Experiment gives Ba0.5Sr0.5TiO3 (alloy, Pm-3m) an optical gap of 3.2 eV (film, spin-coated at 8000 rpm on Si(100), annealed 850 C, reflectance Tauc plot). orthorhombic ordered Ba0.5Sr0.5TiO3 (Amm2) (+1% (010) biaxial strain) was studied in HSE06, where its computed band gap E_g equals 3.5 eV.
Within SevenNet-l3i5+D3(BJ) (machine-learned potential), orthorhombic ordered PbZr0.5Ti0.5O3 (Pmm2) (Pm starting geometry) is found to have a formation energy from the elements of -2.4 eV per atom.
When Cu2ZnSnSe4 (I-42m) is measured, the volume is 22.93 Å³/atom (diffraction). stannite copper zinc tin selenide was studied in PBE, where its V/N equals 24 A^3/atom.
Within PBEsol, cubic AuCuPtSn (F-43m) is found to have a density of electronic states g(E) within roughly 0.2 eV on either side of the Fermi level of 0.409 states/eV per atom and an average Fermi velocity of 8.669 10⁵ m/s.
A15 V3Sn was studied in r2SCAN, where its density of electronic states g(E) within roughly 0.2 eV on either side of the Fermi level equals 1.268 states/eV per atom.
monoclinic MgSn3O4 (Cm) (at the lattice parameters of MgZn3O4) was studied in HSE06, where its computed band gap E_g equals 0.0 eV.
PbZnSe2 (P63mc) was studied in r2SCAN+rVV10, where its V/N equals 27 A^3/atom.
Within HSE06@PBE, tetragonal RbNaO (P4/nmm) is found to have a computed band gap E_g of 2.2 eV.
Measurements on NiGa (Pm-3m) find a volume of 12.02 Å³/atom (diffraction). Within r2SCAN, CsCl-type NiGa is found to have a V/N of 12 A^3/atom.
As measured, Pd (Fm-3m) has a shear modulus of 44 GPa (ultrasonic pulse-echo overlap), a Young's modulus of 121 GPa (fcc, 293 K, dynamic), a C11 of 227.1 GPa (single crystal, 300 K) and a C12 of 176 GPa (single crystal, 300 K). Within PBEsol, fcc palladium is found to have a density of electronic states g(E) within roughly 0.2 eV on either side of the Fermi level of 2.133 states/eV per atom, an average Fermi velocity of 2.985 10⁵ m/s, an arithmetic mean of the Voigt and Reuss shear moduli of 53.30 GPa, an isotropic Young's modulus in the Voigt–Reuss–Hill (VRH) scheme of 147.2 GPa, an elastic modulus C11 of 246.8 GPa and an elastic modulus C12 of 186.2 GPa.
Within PBE, trigonal ZrWN (P3m1) (remark: without LO-TO splitting) is found to have a highest Γ-point phonon frequency of 538 cm⁻¹.
In6P5As (C222) (-2.4% biaxial strain in the (001) plane) was studied in r2SCAN, where its computed band gap E_g equals 0.9 eV.